DFT results

formula	space group	system	observed	theory	remark	magnetization M [μB per atom]
PtNiCo2La2As4	C222	-	-	HSE	-	0.37
LaCo2As2	Fmmm	-	LaCo2As2 (I4/mmm): net moment 0.176 μB/atom (with 1.98 Co atoms per formula unit, at 10 K, from the magnetisation in a field, on a polycrystal)	PBEsol+SOC	-	0.34
ordered Ta0.5Nb2.5Fe	I4/mmm	-	-	PBEsol+SOC	-	0.14
ZrIrCoAl	F-43m	-	-	PBEsol+SOC	-	0.25
hcp cobalt	P63/mmc	+2% strain along the [1-100] axis, no transverse cell relaxation	unstrained Co (P63/mmc): saturation moment per atom 1.72 μB (single crystal, Magnetization curves down to 2.4 K)	mBEEF	-	1.73
Ni2Ir	P-6m2	-	-	HSE	-	0.84
VPt2Al intermetallic	Fm-3m	fixed VNi2Al cell	-	r²SCAN	doubtful: two programs disagree under PBEsol	0.58
TiCrIr6 intermetallic	P4/mmm	-	-	GGA-PBEsol	-	0.06